Calculated properties

We ran Boltzmann equation in PBEsol on orthorhombic MgHg2Se3 [#44] (temperature: 300) and found that its average phonon linewidth-to-frequency ratio at 300 K from the Boltzmann transport equation with PBEsol is 5.20 % and its relative contribution of phonon coherences to the lattice thermal conductivity at 300 K (BTE, PBEsol) is 8.09 %.
When orthorhombic Sc4PtGa3 [#25] is calculated with r2SCAN, the width of the photon-energy range with indefinite permittivity is 0.00 eV, the C* (CIE L*C*h) is 9, the L* value is 76, the red–green coordinate a* is 4, the b* (yellowness/blueness) is 8 and the plasma energy (minimum over polarisation directions) is 1.64 eV.
When monoclinic ordered Ga0.75Al0.25N [#6] is calculated with HSE06, the calculated minimum direct band gap is 3.69 eV and the bandgap calculated with spin–orbit coupling (SOC) is 3.69 eV. As measured, Ga0.75Al0.25N (alloy, amorphous) has an optical gap of 4.1 eV (film, from transmission cutoff near 300 nm, UV-visible transmission). As measured, Ga0.75Al0.25N (alloy, P63mc) has a band gap of 3.95 eV (film, 106 nm, 300 K, spectroscopic ellipsometry).
When monoclinic Mg6TeS5 [#12] is calculated with HSE06, the cell volume per atom is 19.0 Å3/atom.
When tetragonal ZrPd6Cu [#123] is calculated with r2SCAN, the modulus of elasticity in shear is 54 GPa and the modulus of elasticity in tension is 148 GPa.
When cubic ordered Mg0.25Hg0.75Te [#215] (temperature: 300, mass of: Hg, mass: 65.4) is calculated with Boltzmann equation in r²SCAN, with Hg's mass set to 65.4, the off-diagonal share of the phonon thermal conductivity at 300 K from r2SCAN Boltzmann transport with one atomic species assigned a different mass is 10.70 %, the relative weight of four-phonon processes in the scattering of heat-conducting phonons at 300 K after changing the mass of one atomic species (r2SCAN Boltzmann transport) is 40.3 %, the mean free path Λ50 at which the normalized cumulative κ_lat reaches 0.5 (r²SCAN BTE, one element's mass modified, T = 300 K) is 18.6 nm, the lattice thermal conductivity along the a axis at 300 K from the Boltzmann transport equation in r2SCAN with the atomic mass of one element changed is 1.10 W m-1 K-1, the r2SCAN lattice thermal conductivity κ_lat in the b direction at 300 K from the Boltzmann transport equation with one element's mass altered is 1.10 W m-1 K-1 and the κL along c at 300 K (r2SCAN BTE, mass of one atomic species changed) is 1.10 W m-1 K-1.
When monoclinic Zn3Al2S6 [#5] (temperature: 300) is calculated with r2SCAN, the r2SCAN BTE lattice thermal conductivity along c at 300 K is 11.42 W m-1 K-1.
When MnCN2 [R-3m] is calculated with HSE06, on the structure from r²SCAN, the high-frequency relative permittivity is 4.39.
We ran r2SCAN on Cs2TcF6 [P-3m1] and found that its net magnetic moment μ is 0.00 μB per atom.
We ran HSE06, on the structure from r²SCAN, of the electrons alone, at long wavelengths on monoclinic Ag2CdSiS4 [#7] and found that its HSE06 birefringence is 0.051 and its HSE06 refractive index is 2.315.
We ran r2SCAN on the (010) surface plane of orthorhombic RbLuZnSe3 [#63] and found that its γ_surf is 0.26 J/m2.
When Dy2Pt2O7 [Fd-3m] is calculated with PBE0, of the electrons alone, at long wavelengths, the optical anisotropy Δn is 0.000 and the optical refractive index is 2.374.
We ran r2SCAN on cubic Mn3AlC [#221] and found that its C* (CIE L*C*h) is 4, its L* value is 74.9, its red–green coordinate a* is 1, its b* (yellowness/blueness) is 4, its plasma energy (minimum over polarisation directions) is 2.10 eV and its middle principal plasma frequency normalised by the highest is 0.81.
When the (101) surface plane of tetragonal BeAl2Te4 [#82] is calculated with r2SCAN (remark: may be polar), the γ_surf is 0.41 J/m2.
When tetragonal Ca3Rh2Bi3 [#123] is calculated with r²SCAN+rVV10, the cell volume per atom is 26.4 Å3/atom.
We ran r2SCAN on the (11-23) surface plane of rhombohedral Au6Zn8Sn [#148] and found that its γ_surf is 0.58 J/m2.
When monoclinic Na2Ti3O7 [#11] is calculated with r²SCANh, the calculated bandgap energy is 4.52 eV. As measured, Na2Ti3O7 (P21/m) has an optical gap of 3.7 eV (pristine, undoped, UV-vis diffuse reflectance).
We ran DD-RSH-CAM with spin-orbit coupling on monoclinic Bi2ZnO4 [#12] and found that its calculated bandgap energy is 3.68 eV.
We ran HSE06 on tetragonal MnAlSi [#107] and found that its calculated bandgap energy is 2.04 eV.
We ran r2SCAN on orthorhombic Na2AgP [#63] and found that its modulus of elasticity in shear is 19 GPa and its modulus of elasticity in tension is 48 GPa.
We ran r²SCAN+U on tetragonal Sr4V3O10 [#139] (remark: the magnetic order is undecided) and found that its site magnetic moment (max.) is 1.01 Bohr magnetons, its saturation magnetization is 0.00 T and its modulus of the electron spin polarization P(EF) is 0.00 %.
When the (111) surface plane of orthorhombic Rb2S3 [#36] is calculated with r²SCAN+rVV10, the γ_surf is 0.30 J/m2.
When tetragonal Sc2TiIr5B2 [#127] is calculated with r2SCAN, the K0 is 252 GPa.
When orthorhombic BaZn2O3 [#71] is calculated with r²SCAN+rVV10, the maximum acousto-optic figure of merit M2 for longitudinal waves is 0.66 10⁻¹⁵ s³/kg, the maximum n⁷p²/(ρv) for Brillouin scattering is 15.3 10⁻⁹ m² s/kg, the pressure coefficient of the mean refractive index is -0.86 10⁻³ per GPa and the maximum stress-optic constant C is 6.70 per TPa.